1. ordered Si0.5Ge0.5O2 [P1, no. 1]: r2SCAN meta-GGA density 3.509 g cm⁻³, nearest-neighbor distance averaged over all atoms 1.652 Å, cell length a 4.901 Å, b-axis length 7.392 Å, cell parameter along the c axis 7.434 Å, average nearest-neighbor distance around Si (CN = 4) 1.622 Å
2. YSc3Al4Ge4 [Cm]: r2SCAN meta-GGA density 4.651 g cm⁻³, nearest-neighbor distance averaged over all atoms 2.697 Å, cell length a 7.893 Å, b-axis length 11.16 Å, cell parameter along the c axis 5.415 Å, conventional unit cell angle β 111.4 °
3. Zr3TaCN3 [Amm2, no. 38]: r2SCAN meta-GGA density 8.879 g cm⁻³, nearest-neighbor distance averaged over all atoms 2.236 Å, cell length a 3.225 Å, b-axis length 6.463 Å, cell parameter along the c axis 9.129 Å, average Ta-site bond length (6 nearest neighbors) 2.238 Å
4. Fe7Co [Im-3m]: r2SCAN meta-GGA density 8.083 g cm⁻³, nearest-neighbor distance averaged over all atoms 2.467 Å, cell length a 5.696 Å, average Co-site bond length (8 nearest neighbors) 2.467 Å
5. zircon-type dysprosium orthovanadate: DFT (PBEsol) density 5.835 g cm⁻³, nearest-neighbor distance averaged over all atoms 1.806 Å, cell length a 7.121 Å, cell parameter along the c axis 6.229 Å, average nearest-neighbor distance around Dy (CN = 8) 2.354 Å; vs expt.: a = 7.135, c = 6.288 Å (diffraction)
6. Ti2RuMoN4 [P-6m2, no. 187]: r2SCAN meta-GGA density 7.317 g cm⁻³, nearest-neighbor distance averaged over all atoms 2.090 Å, cell length a 2.884 Å, cell parameter along the c axis 10.99 Å, average Ru-site bond length (6 nearest neighbors) 2.281 Å
7. InNbO4 [F-43m]: HSE06 hybrid DFT density 2.581 g cm⁻³, nearest-neighbor distance averaged over all atoms 1.857 Å, cell length a 8.876 Å, average In-site bond length (4 nearest neighbors) 2.019 Å
8. Lu2TeSeH2 [P-6m2, no. 187], m/n superlattice, m = 2, n = 2: r2SCAN meta-GGA density 9.162 g cm⁻³, nearest-neighbor distance averaged over all atoms 2.461 Å, cell length a 3.822 Å, cell parameter along the c axis 16.00 Å, average nearest-neighbor distance around Te (CN = 12) 3.043 Å, average nearest-neighbor distance around Se (CN = 12) 2.916 Å
9. WSi [P213, no. 198]: r2SCAN meta-GGA density 12.26 g cm⁻³, nearest-neighbor distance averaged over all atoms 2.433 Å, cell length a 4.861 Å, average W-site bond length (13 nearest neighbors) 2.781 Å
10. Ti2Pt [I4/mmm, no. 139]: r2SCAN meta-GGA density 10.15 g cm⁻³, nearest-neighbor distance averaged over all atoms 2.726 Å, cell length a 3.146 Å, cell parameter along the c axis 9.615 Å, average Pt-site bond length (8 nearest neighbors) 2.726 Å
11. Pt3Cu [I4/mmm]: r2SCAN meta-GGA density 18.64 g cm⁻³, nearest-neighbor distance averaged over all atoms 2.734 Å, cell length a 3.868 Å, cell parameter along the c axis 7.729 Å, average Pt-site bond length (12 nearest neighbors) 2.734 Å
12. Ag2CdGeS4 [I-4]: r2SCAN meta-GGA density 4.762 g cm⁻³, nearest-neighbor distance averaged over all atoms 2.354 Å, cell length a 5.796 Å, cell parameter along the c axis 10.98 Å, average Cd-site bond length (4 nearest neighbors) 2.539 Å; vs expt.: Ag2CdGeS4 (orthorhombic): density 4.8334 g/cm³ (calculated from X-ray cell)
13. KTlSeS [Ima2, no. 46]: r2SCAN meta-GGA density 5.244 g cm⁻³, nearest-neighbor distance averaged over all atoms 2.818 Å, cell length a 7.026 Å, b-axis length 8.000 Å, cell parameter along the c axis 7.988 Å, average nearest-neighbor distance around Se (CN = 2) 2.687 Å
14. PbCd2Se3 [P3m1, no. 156]: r2SCAN meta-GGA density 5.775 g cm⁻³, nearest-neighbor distance averaged over all atoms 2.702 Å, cell length a 4.367 Å, cell parameter along the c axis 23.29 Å, average Pb-site bond length (4 nearest neighbors) 2.960 Å
15. ZnReO3 [R-3, no. 148]: r2SCAN meta-GGA density 9.656 g cm⁻³, nearest-neighbor distance averaged over all atoms 1.969 Å, cell length a 4.748 Å, cell parameter along the c axis 15.83 Å, average Re-site bond length (6 nearest neighbors) 2.030 Å
16. Cs2Li3AgCl4I2 [P1]: r2SCAN meta-GGA density 3.388 g cm⁻³, nearest-neighbor distance averaged over all atoms 2.591 Å, cell length a 6.057 Å, b-axis length 7.680 Å, cell parameter along the c axis 8.711 Å, average nearest-neighbor distance around Li (CN = 2) 2.275 Å
17. MgTlBi [F-43m, no. 216]: r2SCAN meta-GGA density 8.041 g cm⁻³, nearest-neighbor distance averaged over all atoms 3.085 Å, cell length a 7.124 Å, average Tl-site bond length (4 nearest neighbors) 3.085 Å
18. Cd2C3 [C2/m, no. 12]: r2SCAN meta-GGA density 5.729 g cm⁻³, nearest-neighbor distance averaged over all atoms 1.709 Å, cell length a 6.799 Å, b-axis length 3.970 Å, cell parameter along the c axis 6.141 Å, conventional unit cell angle β 114.2 °
19. LuAlSi2 [P-3m1]: r2SCAN meta-GGA density 5.738 g cm⁻³, nearest-neighbor distance averaged over all atoms 2.549 Å, cell length a 4.078 Å, cell parameter along the c axis 10.37 Å, average Lu-site bond length (12 nearest neighbors) 3.068 Å
20. FeIn [P6/mmm, no. 191]: r2SCAN meta-GGA density 7.631 g cm⁻³, nearest-neighbor distance averaged over all atoms 2.684 Å, cell length a 5.295 Å, cell parameter along the c axis 4.588 Å, average Fe-site bond length (10 nearest neighbors) 2.691 Å
21. Sc2NiZnSi2 [Pmm2, no. 25]: r2SCAN meta-GGA density 4.737 g cm⁻³, nearest-neighbor distance averaged over all atoms 2.465 Å, cell length a 3.345 Å, b-axis length 4.036 Å, cell parameter along the c axis 7.016 Å, average Sc-site bond length (12 nearest neighbors) 2.872 Å
22. silver indium ditelluride [R3m, no. 160]: r2SCAN meta-GGA density 5.793 g cm⁻³, nearest-neighbor distance averaged over all atoms 2.774 Å, cell length a 4.617 Å, cell parameter along the c axis 22.26 Å, minimum Ag–neighbor distance d_min 2.724 Å; vs expt.: AgInTe2 (chalcopyrite, I-42d): density 6.12 g/cm³ (X-ray)
23. CaMg3C8 [Immm, no. 71]: r2SCAN meta-GGA density 2.078 g cm⁻³, nearest-neighbor distance averaged over all atoms 1.586 Å, cell length a 5.550 Å, b-axis length 6.003 Å, cell parameter along the c axis 10.03 Å, average nearest-neighbor distance around Mg (CN = 2) 2.227 Å
24. La3AuN3 [P4/mmm, no. 123]: r2SCAN meta-GGA density 8.425 g cm⁻³, nearest-neighbor distance averaged over all atoms 2.344 Å, cell length a 3.767 Å, cell parameter along the c axis 9.107 Å, average Au-site bond length (2 nearest neighbors) 2.093 Å
25. Au5BiF8 [C2/m, no. 12]: r2SCAN meta-GGA density 9.786 g cm⁻³, nearest-neighbor distance averaged over all atoms 2.111 Å, cell length a 8.325 Å, b-axis length 7.579 Å, cell parameter along the c axis 7.969 Å, conventional unit cell angle β 114.7 °
26. HfNbV4 [F-43m, no. 216]: r2SCAN meta-GGA density 8.452 g cm⁻³, nearest-neighbor distance averaged over all atoms 2.688 Å, cell length a 7.201 Å, average Hf-site bond length (16 nearest neighbors) 3.018 Å
27. Ca4RuIrRh2N4 [Fmmm, no. 69]: r2SCAN meta-GGA density 6.259 g cm⁻³, nearest-neighbor distance averaged over all atoms 2.090 Å, cell length a 7.515 Å, b-axis length 7.526 Å, cell parameter along the c axis 13.43 Å, average nearest-neighbor distance around Ir (CN = 2) 1.896 Å
28. Cs2BaMnBr6 [P-3m1, no. 164]: HSE06 hybrid DFT density 3.599 g cm⁻³, nearest-neighbor distance averaged over all atoms 2.964 Å, cell length a 8.001 Å, cell parameter along the c axis 7.801 Å, average Ba-site bond length (6 nearest neighbors) 3.186 Å
29. YTiIr2 [P4/mmm, no. 123]: r2SCAN meta-GGA density 12.54 g cm⁻³, nearest-neighbor distance averaged over all atoms 2.750 Å, cell length a 3.097 Å, cell parameter along the c axis 7.197 Å, average Ir-site bond length (13 nearest neighbors) 2.934 Å
30. gallium orthoarsenate [I-4, no. 82]: HSE06 hybrid DFT density 3.420 g cm⁻³, nearest-neighbor distance averaged over all atoms 1.708 Å, cell length a 5.156 Å, cell parameter along the c axis 7.620 Å, average Ga-site bond length (4 nearest neighbors) 1.829 Å; vs expt.: GaAsO4 (hexagonal, P3121): density 4.2 g/cm³
31. Sc2PN [R-3m]: r2SCAN meta-GGA density 3.804 g cm⁻³, nearest-neighbor distance averaged over all atoms 2.393 Å, cell length a 3.413 Å, cell parameter along the c axis 17.51 Å, average N-site bond length (6 nearest neighbors) 2.329 Å
32. B2AsP [R3m, no. 160], m/n superlattice, m = 4, n = 4: r2SCAN meta-GGA density 4.178 g cm⁻³, nearest-neighbor distance averaged over all atoms 1.996 Å, cell length a 3.297 Å, cell parameter along the c axis 64.61 Å, average nearest-neighbor distance around P (CN = 4) 1.996 Å, average nearest-neighbor distance around As (CN = 4) 2.042 Å